We ran HSEsol on the (11$\bar{2}$0) face of rhombohedral Zn$_{4}$MgS$_{5}$ [R3m, No. 160] (7.8 Å film) and found that its ionization energy is 6.9 eV.

When the (10$\bar{1}$0) face of wurtzite BN (8.8 Å film) is calculated with hybrid DFT (HSE06), the ionization energy is 7.2 eV.

We ran DFT-PBE on the (11$\bar{2}$0) face of ferroelectric NbLiO$_{3}$ [R3c, No. 161] (10.4 Å film) and found that its ionization energy is 6.7 eV.

We ran DFT-PBEsol on the (100) face of tetragonal TiSrO$_{3}$ (8.2 Å film) (remark: doubtful: the cells may differ in a second way, such as a distortion that only some of them made, so their differences needn't come from the stated change) and found that its ionization energy is 6.2 eV. When TiSrO3 (cubic perovskite, Pm-3m) is measured, the ionisation energy is 7.5 eV ((001) face, photoelectron spectroscopy).

When the (001) face of monoclinic ZrHfO$_{4}$ [P2$_{1}$, No. 4] (10.6 Å film) is calculated with DFT-PBE, the ionization energy is 4.6 eV.

When the (11-20) surface of GaAlNP [P3m1] (8.7 Å film) is calculated with DFT (r2SCAN), the ionization energy is 5.2 eV.

When the (010) face of monoclinic AlB$_{2}$N$_{3}$ [Cc, No. 9] (4.0 Å film) is calculated with DFT-PBEsol, the ionization energy is 5.9 eV.

When a sheet of Pt2Se3Te is calculated with DFT-PBEsol (remark: doubtful), the ionization energy is 5.5 eV.